Computed values

hafnium cobalt germanide HfCo6Ge6 (space group P6/mmm), +1.2% biaxial strain in the (0001) plane by PET-OMat-S (machine-learned potential) → E_strain 3.833 meV/atom, mean in-plane stress σ∥ (positive = tensile) 3.770 GPa
GaAl2BP4 (space group Cm) by PBEsol (remark: doubtful: the result may have an error that comes from the set-up or the analysis) → mean radius of the first coordination shell around the phosphorus site 2.231 angstrom
tantalum niobium vanadium oxide TaNb2VO10 (space group Pm) by PET-OMat-S+D3(BJ) (machine-learned potential) (remark: without LO-TO splitting) → ω_max(Γ) 973 cm^-1
Ti3Co3Ge2Si (space group P-6), +3% biaxial strain in the (10-10) plane, other dimensions held by PBE (remark: doubtful) → E_strain 26.16 meV/atom
calcite calcium carbonate (space group R-3c) by PBEsol → calculated electronic band gap 5.00 eV
MnCo3 (space group Pm-3m) by PET-OMat-S (machine-learned potential) → vL (polycrystal) 5.711 km/s, speed of sound (shear waves, polycrystal) 3.935 km/s, Debye temperature (elastic) 585.4 K
Cs2Pb2Cl3Br3 (space group P-4m2) by PET-OMAD-S (machine-learned potential) → E_form -1.46 eV per atom
CaCdC2O6 (space group R-3) by PBEsol → volume 11.8 Å³ per atom
Mn (manganese) (space group Im-3m) by PBE (remark: not the ground state) → volume 10.9 Å³ per atom; vs experiment: Mn (I-43m): volume = 12.20 Å³/atom (diffraction)
ZnGeN2 (zinc germanium nitride) (space group P3m1) by PBE (remark: doubtful) → mean radius of the first coordination shell around the germanium site 1.795 angstrom
tantalum rhenium selenide TaReSe4 (space group P-6m2) by PBE → electronic DOS in a window of about ±0.2 eV centered on the Fermi energy 0.748 states/eV per atom
intermetallic ScTa (space group P-3m1) by PBEsol → calculated electronic band gap 0.00 eV
Ca4SbB3O10 (space group Cm) by MACE-MPA-0 (machine-learned potential) → E_form -2.80 eV per atom
molybdenum tungsten nitride MoWN2 (space group P-6m2), P-6m2 order with 12% unlike pairs by PBE → lattice parameter a 2.856 angstrom, unit cell dimension c 11.48 angstrom, ρ_calc 12.61 g/cm^3, nearest-neighbor distance averaged over all atoms 2.175 angstrom
CoSi (cobalt monosilicide) (space group P4/mmm) by SCAN (remark: doubtful: it includes the strain energy of another functional's geometry) → E_form -0.38 eV per atom; vs experiment: CoSi (FeSi type, P213): formation enthalpy = -24 kcal/mol, or -0.52 eV/atom
intermetallic AuNi3Sn4 (space group C2/m) by MACE-MPA-0 (machine-learned potential) → volume 19.1 Å³ per atom
Pb4Zn2SeTe5 (space group Pm), +1% uniaxial strain along [100] by PET-OMat-S (machine-learned potential) → volume 34.6 Å³ per atom
Hf2SnGeO8 (space group Immm), +0.5% biaxial strain in the (100) plane by r²SCAN → volume 11.7 Å³ per atom
Mo4SSe7 (space group P3m1), -3.6% biaxial strain in the (0001) plane by PBE+D3(BJ) → volume 18.3 Å³ per atom
magnesium cobalt telluride MgCoTe4 (space group P21/c) by PBEsol → magnetization M 0.12 Bohr magnetons per atom
cubic sodium sulfide, +1.6% biaxial strain in the (001) plane by PET-OMat-S (machine-learned potential) (remark: without LO-TO splitting) → ω_max(Γ) 185 cm^-1
ScY2AlO6 (space group P-6m2) by MACE-MPA-0 (machine-learned potential) → elastic constant C44 95.82 GPa, VRH Poisson's ratio 0.309, vL (polycrystal) 7.323 km/s, speed of sound (shear waves, polycrystal) 3.852 km/s, Debye temperature (elastic) 545.6 K
TiPBr (space group P3m1), -1% biaxial strain in the (0001) plane by PBE+D3(BJ) (remark: doubtful) → one-third of the trace of the high-frequency dielectric tensor 16.22, polarization-averaged long-wavelength refractive index 4.028
Ga2TeSe (space group P-6m2), at 4 GPa by LDA (remark: doubtful: the gap is so narrow that the bands may be crossed or inverted) → calculated electronic band gap 0.08 eV; vs experiment: GaTe0.5Se0.5 (alloy, monoclinic, C2/m): band gap = 1.8 eV (nanostructure, photoluminescence)
intermetallic ScCo4Al8 (space group I4/mmm) by PET-OMat-S (machine-learned potential) → elastic constant C44 60.58 GPa
AlBN2 (space group P-4m2) by LDA (remark: without LO-TO splitting) → ω_max(Γ) 962 cm^-1
intermetallic TiRhCoAl (space group Pmmm) by LAK → magnetization M 0.25 Bohr magnetons per atom
In2O (space group Pn-3m) by MACE-MPA-0 (machine-learned potential) (remark: without LO-TO splitting) → ω_max(Γ) 236 cm^-1
zinc aluminum gallium selenide ZnAlGaSe4 (space group I-4) by PBEsol → lattice parameter a 5.504 angstrom, unit cell dimension c 10.88 angstrom, ρ_calc 4.815 g/cm^3, nearest-neighbor distance averaged over all atoms 2.415 angstrom
smithsonite (ZnCO3) (space group R-3c), at 15 GPa by PBEsol → minimum optical phonon frequency ω_min at the Γ point (imaginary modes negative) 143.1 cm^-1, one-third of the trace of the high-frequency dielectric tensor 3.564, polarization-averaged long-wavelength refractive index 1.888, double refraction (ne − no) -0.264; vs experiment: ZnCO3 (R-3c) at ambient pressure: refractive index = 1.7; ZnCO3 (smithsonite, R-3c) at ambient pressure: size of the birefringence = 0.23 (at 589 nm)
potassium lead bromide KPb2Br5 (space group I4/mcm) by SCAN → calculated direct gap Eg,dir 3.309 eV; vs experiment: KPb2Br5 (monoclinic, P21/c): optical gap = 3.46 eV (optical absorption edge)
CuZnAsBr, sheet by PBEsol (remark: doubtful) → work function 5.07 eV